Compound  Symmetry  System  Theory  Remark  Result  measured
MnPtAs  F-43m  -  PET-OMat-S (machine-learned potential)  -  incompressibility 113 GPa  -
Cd$_2$SiMoO$_7$  Cm  uniaxial strain ε = -2% along [010]  GGA-PBEsol  -  a 6.639 angstrom; unit-cell parameter b 8.965 angstrom; unit cell dimension c 5.111 angstrom; density 5.104 g/cm^3; average nearest-neighbor distance 1.796 angstrom; distance from molybdenum to the closest atom in its first coordination shell 1.774 angstrom  -
AlBNAs  P$\bar{6}$m2  -  PBE+D3(BJ)  doubtful  isotropic shear modulus μ (Hill approximation) 48.83 GPa; modulus of elasticity (Hill average) 121.6 GPa; elastic stiffness c11 411.4 GPa; elastic stiffness c12 148.9 GPa; elastic stiffness c13 2.42 GPa; elastic stiffness c33 32.63 GPa  -
LaYAl2O6  P-3m1  -  MACE-MPA-0 (machine-learned potential)  -  elastic stiffness c44 114.7 GPa; Voigt-Reuss-Hill Poisson ratio ν$_{VRH}$ 0.389  -
MoPt$_2$Si$_3$  Pmc2$_1$  -  DFT-LDA  -  a 3.480 angstrom; unit-cell parameter b 9.108 angstrom; unit cell dimension c 5.448 angstrom; density 10.97 g/cm^3; average nearest-neighbor distance 2.426 angstrom  a = 3.484, b = 9.151, c = 5.482 Å (293 K, diffraction, on the paper's own axes)
Ce2HfO6  P-3m1  -  GGA-PBEsol  doubtful  average nearest-neighbor distance 2.238 angstrom  -
AgBr  F-43m  +0.5% biaxial strain in the (001) plane  SevenNet-0 (machine-learned potential)  -  V/N 31.5 Å³ per atom  unstrained AgBr (Fm-3m): volume = 24.04 Å³/atom (diffraction)
ZrSiTe  P4/nmm  -  PBE+D3(BJ)  without LO-TO splitting  maximum zone-center phonon frequency (no LO-TO splitting) 341 cm^-1  -
GaAl$_6$  C2/m  -  revPBE+D3(BJ)  -  theoretical bandgap energy 0.00 eV  -
AgInI$_4$  R$\bar{3}$m  -  PBE+D3(BJ)  -  formation energy from the elements -0.55 eV/atom  -
ScTaO$_4$  P$\bar{4}$m2  -  DFT-LDA  without LO-TO splitting  maximum zone-center phonon frequency (no LO-TO splitting) 697 cm^-1  -
Te  P3221  at 4 GPa  PET-OMAD-S (machine-learned potential)  doubtful  H − H(Pm$\bar{3}$m) -1.29 meV/atom  -
monoclinic VPtSe4  C2/m, no. 12  -  vdW-DF-cx  -  theoretical bandgap energy 0.00 eV  -
Mn$_2$STe  P3m1  -  GGA-PBEsol  not the ground state  wavenumber of the lowest-lying optical phonon at the Brillouin zone centre (negative if imaginary) 43.04 cm^-1  -
Sn2NCl  R-3m  -  PET-OMAD-S (machine-learned potential)  without LO-TO splitting  maximum zone-center phonon frequency (no LO-TO splitting) 198 cm^-1  -
ZrTa  Pm$\bar{3}$m  -  PET-OMat-S (machine-learned potential)  -  V/N 20.4 Å³ per atom  -